Calculated properties

We ran revPBE0 on bcc argon (space group Im-3m) and found that its calculated bandgap is 11.21 eV. Experiment gives Ar (solid, Fm-3m) a band gap of 14.16 eV (4.2 K, exciton absorption series limit). We ran GGA-PBEsol on Ir3Ge4 (space group R-3m) and found that its atomic volume is 16.5 Å3/atom. We ran r²SCAN on nickel (Ni) and found that its C12 is 174.9 GPa, its C44 is 145.6 GPa, its maximum spin magnetic moment on a single atom is 0.738 Bohr magnetons, its Poisson's ratio (Voigt–Reuss–Hill average) is 0.291, its longitudinal acoustic velocity (polycrystalline average) is 6.261 km s⁻¹ and its transverse elastic wave velocity in the polycrystal is 3.401 km s⁻¹. Measurements on Ni (Fm-3m) find a C12 of 150 GPa (10 MHz pulse-echo), a C44 of 124.7 GPa (cubic, single crystal, 298 K), an ordered moment of 0.6 μB (for Ni, reduced to saturation at 0 K), a Poisson's ratio of 0.31 (293 K), a longitudinal speed of sound of 6030 m/s and a transverse speed of sound of 3.15 km/s. When Hf6CdBi2 (space group P-62m) is calculated with r²SCAN+rVV10, the atomic volume is 22.4 Å3/atom. When Pb3CdSSe3 (space group Imm2) (+2% uniaxial strain along [100]) is calculated with HSE, the calculated bandgap is 1.38 eV. We ran r²SCAN on Ir2Ni2GeSi (space group P4mm) and found that its density of states N(E) averaged over approximately EF ± 0.2 eV is 0.845 states/eV per atom, its G_VRH is 63.82 GPa, its polycrystalline Young's modulus (Hill) is 176.1 GPa, its C11 is 298.3 GPa, its C12 is 209.8 GPa and its C13 is 200.9 GPa. We ran TM on WTa2Se6 (space group P-6m2) and found that its density of states N(E) averaged over approximately EF ± 0.2 eV is 0.556 states/eV per atom. We ran HSE on PbZn4S3Se2 (space group R3m) and found that its me* is 0.96 m_0. We ran GGA-PBEsol on YRu (space group Pm-3m) and found that its density of states N(E) averaged over approximately EF ± 0.2 eV is 0.896 states/eV per atom and its mean Fermi speed is 5.419 10⁵ m/s. When Hf4O (space group Pm-3m) is calculated with r²SCAN+rVV10, the atomic volume is 17.9 Å3/atom. When GaAl5As4Sb2 (space group P3m1) is calculated with HSE, the calculated direct band gap is 0.576 eV. When WAlS4 (space group Pmmm) is calculated with PET-OMAD-S (machine-learned potential), the lowest q = 0 optical phonon frequency ν_opt (minus sign if imaginary) is 36.93 1/cm. We ran r²SCAN on Hg5CrNi2O8 (space group P4/mmm) and found that its total magnetic moment per atom is 0.40 μB per atom. We ran r²SCAN on HgB2GeO6 (space group R-3) (-0.75% (11-20) biaxial strain) and found that its me* is 0.49 m_0. We ran SevenNet-0 (machine-learned potential) on KB2AsO6 (space group R-3) and found that its C44 is 16.69 GPa, its Poisson's ratio (Voigt–Reuss–Hill average) is 0.237, its longitudinal acoustic velocity (polycrystalline average) is 5.866 km s⁻¹, its transverse elastic wave velocity in the polycrystal is 3.443 km s⁻¹ and its Debye characteristic temperature from elastic data is 496.2 K. When C12H16ZnN2S8 (space group C2/m) is calculated with r²SCAN+D3(BJ) (remark: without LO-TO splitting), the ω_max(Γ) is 3196 1/cm. We ran HSE on SrPbH2O2ClBr (space group P3m1) (uniaxial [11-20] strain of +0.8%) and found that its average transverse strain is -0.255 %. We ran HSE on gadolinium oxytelluride (Gd2O2Te) (space group I4/mmm) and found that its total magnetic moment per atom is 2.80 μB per atom. We ran HSE on MoRu2Ni (space group P4/mmm) (on the lattice of NbRu2Ni) and found that its density of states N(E) averaged over approximately EF ± 0.2 eV is 0.396 states/eV per atom and its maximum spin magnetic moment on a single atom is 0.000 Bohr magnetons. When Cu3Ge (space group I4/mmm) is calculated with PET-OMat-S (machine-learned potential), the atomic volume is 12.8 Å3/atom. When HgHO (space group C2/m) is calculated with r²SCAN+D3(BJ), the atomic volume is 16.2 Å3/atom. When Hf2Si (space group I4/mcm) is calculated with HSE, the density of states N(E) averaged over approximately EF ± 0.2 eV is 0.261 states/eV per atom, the G_VRH is 109.7 GPa, the polycrystalline Young's modulus (Hill) is 263.8 GPa, the C11 is 279.8 GPa, the C12 is 85.50 GPa and the C13 is 78.12 GPa. When Ir3Si (space group Fm-3m) is calculated with r²SCAN, the density of states N(E) averaged over approximately EF ± 0.2 eV is 1.316 states/eV per atom and the mean Fermi speed is 2.365 10⁵ m/s. When PtN2O2 (space group R-3m) (+2.4% uniaxial strain along [1-100]) is calculated with vdW-DF-cx, the strain energy is 3.579 meV per atom and the σ (uniaxial, tension positive) is 4.151 GPa.